Calculated properties

Formula	Symmetry	Case	observed	Theory	Remark	Result
orthorhombic ZrGe3O8	No. 21	-	-	LDA	-	computed smallest direct gap 2.187 eV
SiTi	I-4m2	-	SiTi (Pnma): density = 4.21 g/cm³ (X-ray)	PBE	-	density 3.943 g/cm³; mean distance to the nearest neighbour 2.516 Å; lattice constant a 4.843 Å; lattice constant c 2.728 Å; mean distance from the Ti site to its 6 nearest neighbours 2.586 Å
monoclinic GaIn2BP4	No. 6	-	-	PBE	-	mean distance from the P site to its first shell of neighbours 2.345 Å
rhombohedral ScBi2AlO6	No. 146	+1% biaxial strain in the (0001) plane	-	SevenNet-l3i5 (machine-learned potential)	-	volume 12.8 Å³ per atom
InGaSe2	-	sheet, +2.25% biaxial strain in its plane	-	PBEsol	without LO-TO splitting	highest zone-center phonon 263 cm⁻¹
monoclinic ordered Ge0.25Si0.75O2	No. 12	-	-	AM05	-	volume 8.3 Å³ per atom
orthorhombic BaPbZr2O6	No. 38	+1.5% biaxial strain in the (001) plane	-	PBEsol	doubtful	hole mass (harmonic mean over directions) 1.408 m_e
orthorhombic HfSiO4	No. 65	on the lattice of TiSiO4	unstrained HfSiO4 (amorphous): band gap = 6.0 eV	GW (G0W0@PBE)	-	computed band gap 3.83 eV
cubic Rb2KAsF6	No. 225	-	-	r²SCAN	doubtful	electron effective mass 1.31 electron masses
orthorhombic Ag3Cu3SnBi	No. 25	-	-	PBEsol	-	formation energy 0.10 eV per atom
Ba3ZrTi2O9	Pmm2	at 1.5 GPa	-	PBE	-	electron effective mass 0.70 electron masses
TaP	P63/mmc	at 2.5 GPa	TaP (I41md) at ambient pressure: highest zone-centre phonon = 411 cm⁻¹ (single crystal, Raman at room temperature)	MACE-MPA-0 (machine-learned potential)	without LO-TO splitting	highest zone-center phonon 390 cm⁻¹
monoclinic RbMnMo2O8	No. 12	-	-	r²SCAN	-	largest spin moment on one atom 3.690 μB
monoclinic ScAl3O6	No. 8	+0.5% biaxial strain in the (100) plane	-	CHGNet 0.3.0+D3(BJ) (machine-learned potential)	-	energy relative to the unstrained cell 0.455 meV/atom; mean in-plane stress, positive in tension 1.471 GPa
B2 CoAl	Pm-3m	-	-	PBEsol	without LO-TO splitting	highest zone-center phonon 341 cm⁻¹
WMoS2Se2	Cm	+1.5% biaxial strain in the (100) plane, other dimensions held	-	PBE+D3(BJ)	-	hole mass (harmonic mean over directions) 0.716 m_e; energy relative to the unstrained cell 6.357 meV/atom; mean in-plane stress, positive in tension 3.715 GPa
Nb	-	-	volume = 18.07 Å³/atom (diffraction)	SevenNet-l3i5 (machine-learned potential)	-	volume 18.3 Å³ per atom
In5As3Sb2	I-4m2	-	-	PBE	doubtful: it includes the strain energy of another functional's geometry	formation energy -0.16 eV per atom
HfCr3N4	Pm-3m	-	-	PBEsol	not the ground state	volume 9.5 Å³ per atom
monoclinic ordered GaSe0.875S0.125	No. 8	-	-	PBE+D3(BJ)	-	computed smallest direct gap 0.856 eV
rhombohedral Sn3SSe5	No. 146	-	-	WC	-	hole mass (harmonic mean over directions) 0.580 m_e
trigonal Pb3Si3C2	No. 156	-	-	PET-OMAD-S (machine-learned potential)	-	volume 23.0 Å³ per atom
tetragonal Ag3Ga4	No. 139	-	-	PBEsol	-	volume 17.0 Å³ per atom
trigonal SnGe7Si4	No. 156	+1% biaxial strain in the (0001) plane	-	LDA	-	volume 22.2 Å³ per atom